Compound & Space group & Case & Theory & Remark & Result & experimental value \\
\hline
Zr3CN & R-3 & - & DFT-r2SCAN & - & lattice constant a 5.697 Å; unit cell dimension c 15.97 Å; density 6.651 g/cm^3; ⟨d$_{NN}$⟩ 2.289 Å & - \\
CdSc2O & R3m & - & HSE03 & - & computed energy band gap 0.0 eV & - \\
Cs2MgH4 & I4/mmm & +0.8% uniaxial strain along [100] & DFT-r2SCAN & - & min. optical phonon freq. at Γ (imag. as negative) 61.12 cm-1 & - \\
Na3ScCl6 & R-3 & - & DFT-PBEsol & - & formation enthalpy -2.0 eV per atom & - \\
MgAgAs-type LuNiSb & - & external pressure of 8 GPa & DFT (LDA) & - & atomic volume 18 Å^3/atom & LuNiSb (F-43m) at ambient pressure: volume = 20.04 Å³/atom (diffraction) \\
CrNiIrPt & Pmmm & - & DFT-HSE06 & doubtful & atomic volume 14 Å^3/atom & - \\
HfPdZn$_2$ & F-43m & - & optB86b-vdW & - & atomic volume 16 Å^3/atom & - \\
CeCoSi$_3$ & Fmm2 & - & DFT-HSE06 & - & atomic volume 16 Å^3/atom & - \\
Sc$_2$TaAsO$_8$ & Cmmm & - & HISS & - & atomic volume 11 Å^3/atom & - \\
Rb$_2$TeBrCl$_5$ & Cm & - & SevenNet-l3i5 (machine-learned potential) & - & G$_{Hill}$ 1.75 GPa; Young's modulus E in the Hill approximation 4.89 GPa; highest Gamma-point phonon wavenumber of the calculated cell 259.8 cm-1; ΔH$_{mix}$ relative to Rb$_2$TeBr$_6$ (I4/m) and Rb$_2$TeCl$_6$ (I4/m) 0.849 meV/atom; isotropic Poisson ratio (VRH) 0.393; isotropic aggregate V$_P$ 1.819 km/s & - \\
HgCaC$_4$N$_4$S$_4$ & I-4 & - & DFT-PBEsol & - & min. optical phonon freq. at Γ (imag. as negative) -42.39 cm-1; average high-frequency dielectric constant 3.582; directionally averaged long-wavelength refractive index 1.893; birefringence n$_∥$ − n$_⊥$ relative to the optic axis -0.205 & - \\
MgAg2HfTe4 & I-42m & - & optB86b-vdW & - & directional harmonic mean hole mass ⟨1/m$_h$*⟩⁻¹ 0.970 mₑ & - \\